DFT results

| crystal | space group | case | theory | remark | ionization potential [eV] | experiment |
|---|---|---|---|---|---|---|
| GeSi₅ | P3m1 | (112̄0) slab, 5.8 Å film, hydrogen-capped | DFT-LDA | - | 4.73 | - |
| InGa₂As₃ | Cmc2₁ | (010) slab, 3.5 Å film | GGA-PBE | - | 5.24 | - |
| α-aluminum(III) oxide | - | (0001) slab, 4.4 Å film | GGA-PBE | - | 5.54 | - |
| diamond-cubic Ge | Fd-3m | (111) surface, 13.1 Å film, hydrogen-capped | GGA-PBE | - | 4.26 | - |
| copper(II) metavanadate | P1̄ | (100) slab, 13.8 Å film | GGA-PBEsol | - | 6.72 | - |
| SnSiO₄ | Cmmm | (010) slab, 9.8 Å film | r2SCAN meta-GGA | - | 7.26 | - |
| zinc-blende ZnS | F-43m | (110) surface, 9.5 Å film | DFT-LDA | - | 6.06 | ionisation energy = 7.5 eV ((110) face, photoemission) |
| Sc₂AlN₃ | I4/mmm | (110) slab, 4.4 Å film | GGA-PBE | - | 3.56 | - |
| lithium chloride | P6₃mc | (112̄0) slab, 5.9 Å film | vdW-DF-cx | - | 7.32 | - |
| SnGeSi | P3m1 | (112̄0) slab, 4.2 Å film, hydrogen-capped | optB86b-vdW | - | 5.04 | - |
| wurtzite aluminium nitride | P6₃mc | (101̄0) slab, 8.1 Å film | revTPSS | - | 5.59 | AlN (P63mc): ionisation energy = 9.5 eV (air-exposed epitaxial film, unchanged after sputter and anneal, synchrotron ARUPS) |
| P-aurous bromide | - | freestanding sheet, 1 layer | r2SCAN+D3(BJ) | - | 5.55 | - |
| epsilon-indium(II) selenide | P6̄m2 | freestanding sheet, 1 layer | r2SCAN meta-GGA | - | 6.30 | - |
| sodium lanthanum oxide | I4₁/amd | (110) slab, 8.5 Å film | HSEsol | - | 4.32 | - |
| KMgAs | P63mc | (11-20) surface, 6.7 Å film | revPBE+D3 | - | 3.38 | - |
| Ga3Al2As5 | Imm2 | (100) surface, 4.1 Å film | PBE0@PBE | - | 6.18 | - |
| Zn₂GeS₄ | I4̄2m | (101) slab, 4.7 Å film | DFT-LDA | - | 6.49 | - |
| delafossite copper indium oxide | R3̄m | (112̄0) slab, 5.0 Å film | vdW-DF-cx | - | 4.66 | - |
| MgCd2S3 | Pmn21 | (100) surface, 4.1 Å film | HSE06@PBE | - | 6.91 | - |
| LiAgCl₂ | R3m | (112̄0) slab, 4.0 Å film | vdW-DF-cx | - | 6.52 | - |
| RbBiO₂ | C2/c | (001) slab, 10.1 Å film | GGA-PBEsol | - | 4.36 | - |
| GaAl3P3As | R3m | (11-20) surface, 5.8 Å film | DFT-LDA | - | 5.68 | - |
| WMoS₂Se₂ | Cm | freestanding sheet, 2 layers | GGA-PBEsol | doubtful | 4.68 | - |
| BaPbSn₂F₈ | C2/m | freestanding sheet, 1 layer | HSE06@PBE | - | 6.85 | - |
| potassium lutetium tetrafluoride | R3̄m | (112̄0) slab, 7.8 Å film | revPBE | - | 7.59 | - |
| AlGaMgO₄ | R3m | (112̄0) slab, 6.3 Å film | GGA-PBE | - | 6.13 | - |
| CsKPtCl3Br3 | R3m | (11-20) surface, 7.5 Å film | HSEsol | - | 7.50 | - |
| zinc blende carborundum | - | (110) slab, 9.2 Å film, hydrogen-capped | HSE06 hybrid DFT | - | 5.75 | - |
| PbSbAsO6 | P312 | (11-20) surface, 10.4 Å film | vdW-DF | - | 7.25 | - |
| Cd₂SeTe | P3m1 | (112̄0) slab, 6.7 Å film | GGA-PBE | - | 5.56 | - |
| In3Al2AsSb4 | R3m | (11-20) surface, 8.9 Å film | r2SCAN meta-GGA | - | 5.00 | - |
| SnSSe | - | freestanding sheet | RPBE | doubtful | 6.10 | - |